Calculated properties

Task: estimate the rSCAN result for MgO (uniaxial [111] strain of +3%, laterally clamped).
Answer: calculated Eg 4.8 eV
In the lab, unstrained MgO (Fm-3m) shows a band gap of 7.7 eV (direct, optical).

Task: estimate the vdW-DF-C09 result for CsCl-type LiAg (space group Pm-3m) (+1% uniaxial strain along [110]).
Answer: wavenumber of the lowest-lying optical phonon at the Brillouin zone centre (negative if imaginary) 341.3 cm^-1

Task: estimate the PET-MAD-S 1.6 (machine-learned potential) result for orthorhombic CsLuSeTe (space group Pmm2) (remark: without LO-TO splitting).
Answer: ω_max(Γ) 175 cm^-1

Task: estimate the DFT (r2SCAN) result for Ir3Ge7-type Mo3Sb7.
Answer: density of states N(E) averaged over approximately EF ± 0.4 eV 0.816 states/eV per atom

Task: estimate the HSE06@PBE result for tetragonal ordered Cs0.5Na0.5PbI3 (space group P4/mmm).
Answer: calculated Eg^dir 1.742 eV

Q: What does DFT (PBE) give for tetragonal Ba3CdP2O (space group P4/mmm)?
A: The wavenumber of the lowest-lying optical phonon at the Brillouin zone centre (negative if imaginary) is -118.9 cm^-1.

Task: estimate the DFT-LDA result for tetragonal Al7As6Sb (space group I-4m2) (lattice parameters set to Ga7As6Sb values).
Answer: calculated Eg 1.2 eV

Task: estimate the DFT (PBEsol) result for rhombohedral PbSnSe2 (space group R-3m).
Answer: C44 50.02 GPa

Task: estimate the rev-vdW-DF2 result for trigonal Sc2Ge2S5 (space group P-3m1).
Answer: electron effective mass m* 0.38 m_e

Task: estimate the DFT-LDA result for B1 CdSe.
Answer: avg. Fermi velocity vF 4.665 10⁵ m/s, shear modulus (VRH average) 32.68 GPa, Hill-averaged Young's modulus 86.24 GPa and energy difference ΔE with respect to the wurtzite phase 80.10 meV/atom
Measurements on CdSe (P63mc) find a shear modulus of 15.3 GPa and a Young's modulus of 50 GPa.

Q: What does LAK give for cubic perovskite SrSnO3?
A: The atomic volume is 14 Å³ per atom.
In experiments on SrSnO3 (Pnma), the volume is 13.13 Å³/atom (diffraction).

Task: estimate the DFT (PBE) result for rhombohedral ordered Sn0.5Ge0.25Si0.25 (space group R3m).
Answer: atomic volume 29 Å³ per atom

Q: What does PBE+D3(BJ) give for W3ReSe8 (space group P-6m2) (+0.8% uniaxial strain along [11-20])?
A: The calculated Eg is 0.0 eV.

Task: estimate the DFT (PBEsol) result for CrFe4B2Si (space group I4/mcm) (at 2.5 GPa).
Answer: density of states N(E) averaged over approximately EF ± 0.4 eV 0.969 states/eV per atom, near-EF spin polarization -14.93 % and largest local spin magnetic moment μ_spin 1.276 μB

Q: What does DFT (PBEsol) give for orthorhombic Na3AgS2 (space group Ibam) ((001)-plane biaxial strain: +1%)?
A: The static relative permittivity is 7.

Task: estimate the DFT (PBE) result for tetragonal Fe9Pt2Pd (space group P4/mmm) ((100)-plane biaxial strain: +3%).
Answer: calculated Eg 0.0 eV